Computed values

At the PET-OMAD-S (machine-learned potential) level, ordered Hf0.5Zr2.5Ti2Si3 in Amm2, no. 38 (+3% biaxial strain in the (001) plane) shows an atomic volume of 17.7 Å3/atom.

According to CHGNet 0.3.0 (machine-learned potential), HfZrTi2Ge4Si4 in C222 (-1.5% uniaxial strain along [010]) has an atomic volume of 16.5 Å3/atom.

As measured, SnCoCu2S4 (I-42m) has a volume of 19.63 Å³/atom (diffraction). According to MACE-MPA-0 (machine-learned potential), SnCoCu2S4 in Fmm2, no. 42 has an atomic volume of 19.5 Å3/atom.

At the DFT-LDA level, GeSi2S in Cm (at 1.5 GPa) shows an atomic volume of 20.0 Å3/atom.

At the r²SCAN level, PbCsIBr2 in P4/mmm, no. 123 shows an atomic volume of 45.0 Å3/atom.

According to SevenNet-l3i5 (machine-learned potential), BaMo2As2 in I4/mmm has an atomic volume of 23.1 Å3/atom.

At the EAM (force field) level, Al3Cu2Ag in P2/m, no. 10 (remark: doubtful: it relaxed to a cell whose proportions differ from the given one's by over 8%) shows an atomic volume of 15.3 Å3/atom.

At the PET-OMat-S (machine-learned potential) level, Ti2Si3C5 in R3m, no. 160 (+2.4% biaxial strain in the (0001) plane) shows an atomic volume of 12.0 Å3/atom.

Experimentally, ZnAg (Pm-3m) has a volume of 15.72 Å³/atom (diffraction). At the GGA-PBE level, β′-ZnAg in Pm-3m, no. 221 shows an atomic volume of 16.2 Å3/atom.

At the PET-OMat-S (machine-learned potential) level, ordered Ga0.5Al0.5N in Pmc21, no. 26 shows an atomic volume of 11.2 Å3/atom.

At the EAM (force field) level, CuNi in Pm-3m, no. 221 shows an atomic volume of 12.1 Å3/atom.

Measurements on ZrSiO4 (I41/amd) find a volume of 10.86 Å³/atom (diffraction). At the r²SCAN level, ZrSiO4 in F-43m, no. 216 shows an atomic volume of 23.4 Å3/atom.